DFT results

monoclinic Si4TiV (space group #13), -1% uniaxial strain along [100]
functional: CHGNet 0.3.0 (machine-learned potential)
V/N: 13.4 Å³/atom

tetragonal MgO (magnesia) (space group #136), -2% uniaxial strain along [001]
functional: SevenNet-l3i5+D3(BJ) (machine-learned potential)
V/N: 12.4 Å³/atom
experiment: unstrained MgO (Fm-3m): volume = 9.34 Å³/atom (diffraction)

orthorhombic Co2Nb2Pd7Zr (space group #59)
functional: GGA-PBE
V/N: 15.2 Å³/atom

C15 Al2Lu
functional: PET-MAD-S 1.6 (machine-learned potential)
V/N: 19.2 Å³/atom

Pu2C3-type lanthanum sesquicarbide, +1.6% biaxial strain in the (001) plane
functional: GGA-PBE
V/N: 17.5 Å³/atom
experiment: unstrained La2C3 (I-43d): volume = 17.14 Å³/atom (diffraction)

hcp scandium (space group #194)
functional: MACE-MPA-0 (machine-learned potential)
V/N: 24.3 Å³/atom
experiment: volume = 24.81 Å³/atom (diffraction)

pyrite-type iridium dioxide
functional: optB88-vdW
V/N: 9.9 Å³/atom
experiment: IrO2 (P42/mnm): volume = 10.68 Å³/atom (diffraction)

monoclinic CN2Ti2V (space group #12), -1.5% biaxial strain in the (100) plane
functional: GFN1-xTB (tight binding)
V/N: 8.5 Å³/atom

tetragonal AsBiIn2 (space group #115)
functional: PET-MAD-S 1.6 (machine-learned potential)
V/N: 26.5 Å³/atom

orthorhombic CoNiPt2 (space group #65), -1% biaxial strain in the (010) plane
functional: GGA-PBEsol
V/N: 12.8 Å³/atom

AgCu3Ni2Sn2 (space group Amm2), +3% biaxial strain in the (010) plane
functional: PET-MAD-S 1.6 (machine-learned potential)
V/N: 14.6 Å³/atom

monoclinic PtSbSe3 (space group #12)
functional: rev-vdW-DF2
V/N: 23.0 Å³/atom

orthorhombic Mg3SeTe2 (space group #44), +0.75% biaxial strain in the (010) plane
functional: r²SCAN
V/N: 31.3 Å³/atom

trigonal Ge5Si3 (space group #156), +1% uniaxial strain along [11-20]
functional: Tersoff (force field)
V/N: 21.7 Å³/atom

Ta2NbN3 (space group Imm2), -1.2% biaxial strain in the (001) plane
functional: GGA-PBEsol
V/N: 11.1 Å³/atom

monoclinic CrNa6O7Ti (space group #7)
functional: PBE+U
V/N: 15.3 Å³/atom

HfZr3S8 (space group R-3m)
functional: GGA-PBE
V/N: 20.4 Å³/atom

Ga2NAs (space group P-4m2)
functional: r²SCAN
V/N: 16.5 Å³/atom

cubic Hf3N4Zr (space group #221)
functional: r²SCAN
V/N: 11.6 Å³/atom

orthorhombic Al7As6P (space group #44), -1% biaxial strain in the (001) plane
functional: PET-OMat-S (machine-learned potential)
V/N: 22.9 Å³/atom

Pd4GeSi (space group P-6), -0.75% biaxial strain in the (0001) plane
functional: GGA-PBE
V/N: 14.9 Å³/atom

monoclinic Ge4Ni2PdRu (space group #6)
functional: DFT-LDA
V/N: 14.0 Å³/atom

trigonal AlIn2Sb3 (space group #156)
functional: GGA-PBEsol
V/N: 32.8 Å³/atom

orthorhombic Ge2NbSi2Ti3 (space group #47), +1.5% uniaxial strain along [001]
functional: r²SCAN
V/N: 15.7 Å³/atom

HfWO5 (space group Cm)
functional: PET-OMAD-S (machine-learned potential)
V/N: 14.1 Å³/atom

tetragonal HfZrO4 (HZO) (space group #115), at 9 GPa
functional: GGA-PBEsol
V/N: 10.5 Å³/atom

stannite-type CZTSe, -0.8% biaxial strain in the (001) plane
functional: DFT-LDA
V/N: 21.9 Å³/atom
experiment: unstrained Cu2ZnSnSe4 (I-42m): volume = 22.93 Å³/atom (diffraction)

hexagonal HfMoS4 (space group #187)
functional: PBE+D3(BJ)
V/N: 19.2 Å³/atom

hexagonal CuSnTi (space group #186)
functional: GGA-PBEsol
V/N: 16.4 Å³/atom

cubic FeH6Pb2 (space group #225)
functional: GGA-PBE
V/N: 11.3 Å³/atom

trigonal AlN3ScY (space group #156), +2.4% uniaxial strain along [1-100]
functional: DFT-LDA
V/N: 11.1 Å³/atom

PtNiSi2 (space group Pmn21), at 3 GPa
functional: GGA-PBE
V/N: 13.7 Å³/atom